DFT results

trigonal TlHgSbCl6 [P-31c] | r2SCAN+rVV10 | energy above hull: 65 meV/atom | cohesive energy: 2.52 eV/atom | density: 4.43 g/cm³ | formation energy with spin-orbit coupling: -0.961 eV/atom
tetragonal lanthanum ruthenium phosphide (La3Ru8P8) [P4/mmm] | r²SCAN | electrons per atom (filled shells, P 3p): 3.4 | band centre from the Fermi level (filled shells, P 3p): -4.69 eV
tetragonal radium cerium manganese oxide (RaCe2Mn2O7) [I4/mmm] | r2SCAN+U | electrons per atom (filled shells, Ce 5d): 1.3 | band centre from the Fermi level (filled shells, Ce 5d): -4.45 eV | electrons per atom (filled shells, Ce 4f): 1.1 | band centre from the Fermi level (filled shells, Ce 4f): -0.73 eV | electrons per atom (filled shells, Mn 3d): 5.0 | band centre from the Fermi level (filled shells, Mn 3d): -4.33 eV
orthorhombic calcium palladium phosphide (Ca2Pd2P) [Immm] | r²SCAN | plasma frequency: 3.70 eV | rms Fermi velocity: 7.27 ×10⁵ m/s | resistivity times mean free path: 27.8 ×10⁻¹⁶ Ω m² | lowest plasma frequency: 0.34 eV | highest plasma frequency: 6.10 eV | resistivity times mean free path along best axis: 10.7 ×10⁻¹⁶ Ω m²
hexagonal erbium manganese germanide (ErMn6Ge6) [P6/mmm] | r²SCAN | formation energy: -0.29 eV per atom
triclinic barium molybdenum nitride (Ba2MoN3) [P-1] | r²SCAN | elastic constant (C11): 105 GPa | elastic constant (C12): 54.9 GPa | elastic constant (C13): 49.2 GPa | elastic constant (C22): 139 GPa | elastic constant (C23): 58.1 GPa | elastic constant (C33): 148 GPa
Cs8Ga5H15 [Fd-3] | r²SCAN | elastic constant (C11): 20.0 GPa | elastic constant (C12): 8.3 GPa | elastic constant (C44): 10.4 GPa
orthorhombic intermetallic SrRhAg [Imma] | r²SCAN | elastic constant (C44): 41.7 GPa | elastic constant (C55): 41.0 GPa | elastic constant (C66): 26.6 GPa
tetragonal potassium europium bismuth antimonide (K2Eu2BiSb) [P4mm] | r2SCAN+rVV10 shifted to the HSE06 gap | refractive index at long wavelengths: 2.54 | electronic permittivity: 6.47 | refractive index at 589 nm: 2.27 | birefringence at long wavelengths: 0.220 | birefringence at 589 nm: 0.292 | onset of direct absorption at 1 per μm: 1.47 eV
monoclinic iridium platinum phosphide (IrPtP) [P21/c] | r²SCAN | unscreened plasma energy of free electrons: 2.59 eV | least unscreened plasma energy over polarisations: 2.47 eV | sunlight absorbed by an opaque piece: 42 % | daylight through a 10 nm film: 15 % | width of hyperbolic range: 0.00 eV | mean interband ε2 from 800 to 2500 nm: 36
tetragonal barium strontium indium oxide (BaSr2In2O6) [I4mm] | r²SCAN | electrons per atom (filled shells, O 2p): 5.2 | band centre from the valence band top (filled shells, O 2p): -1.73 eV
Cs2RhBr6 [Fm-3m] | r2SCAN+rVV10 | field gradient Vzz (Br): 43.5 ×10²¹ V/m² | field gradient's asymmetry (Br): 0.21 | quadrupole coupling size (Br): 324 MHz | highest NQR line (Br): 163 MHz
MnZrTiSe4 [Cm] | r²SCAN | states at the Fermi level: 0.26 per eV per atom
VPt2Zn [P4/mmm] | r²SCAN | formation energy: -0.66 eV per atom
FeV(P2O7)2 [P1] | r2SCAN+U | mean Bader charge (Fe): 2.10 e | mean Bader charge (V): 2.50 e | mean Bader charge (P): 3.89 e | mean Bader charge (O): -1.44 e
hexagonal intermetallic La7Y [P-6m2] | r²SCAN | mean Bader charge (La): 0.00 e | mean Bader charge (Y): -0.01 e
tetragonal intermetallic LaPdAuAl2 [P4/nmm] | r²SCAN | volume: 20.4 Å³ per atom
rhombohedral dipalladium silicide (Pd2Si) [R-3m] | r²SCAN | unscreened plasma energy of free electrons: 6.15 eV | least unscreened plasma energy over polarisations: 5.64 eV | lowest plasmon: 18.67 eV | plasmonic quality −ε1/ε2 at 633 nm: 0.17 | sunlight absorbed by an opaque piece: 39 % | daylight through a 10 nm film: 31 %; vs lab value: Pd2Si (P-62m): plasma energy 2.8 eV (Drude fit to optical constants)
monoclinic calcium scandium tantalum nitride (Ca2ScTaN4) [P2/m] | r²SCAN | bulk over shear modulus: 1.31 | longitudinal sound speed: 7.81 km/s | transverse sound speed: 4.81 km/s | mean sound speed: 5.30 km/s | Debye temperature: 681 K | minimum lattice thermal conductivity: 1.8 W/(m K)
C14 Laves phase ErTc2 | r²SCAN | unscreened plasma energy of free electrons: 4.12 eV | least unscreened plasma energy over polarisations: 4.06 eV | lowest plasmon: 10.33 eV | plasmonic quality −ε1/ε2 at 633 nm: 0.29 | sunlight absorbed by an opaque piece: 33 % | daylight through a 10 nm film: 16 %
AgMnOSe [P4/nmm] | r²SCAN | largest spin moment within a sphere: 3.69 μB
Na2AcNpCl8 [P2/m] | r2SCAN+rVV10 | nearest neighbours (Np–Cl): 2.87 Å | nearest neighbours (Na–Cl): 2.93 Å | nearest neighbours (Ac–Cl): 2.97 Å
tetragonal intermetallic TiRh4Zn2Sn [P4/mmm] | r²SCAN | states at the Fermi level per eV per atom of its element (Ti 3d): 0.45 | states at the Fermi level per eV per atom of its element (Rh 4d): 0.32 | states at the Fermi level per eV per atom of its element (Zn 3d): 0.005 | states at the Fermi level per eV per atom of its element (Sn 5s): 0.017 | states at the Fermi level per eV per atom of its element (Sn 5p): 0.23
Ti4IrAg [P4/mmm] | r²SCAN | unscreened plasma energy of free electrons: 3.30 eV | least unscreened plasma energy over polarisations: 2.51 eV | lowest plasmon: 11.27 eV | sunlight absorbed by an opaque piece: 41 % | daylight through a 10 nm film: 15 % | width of hyperbolic range: 0.00 eV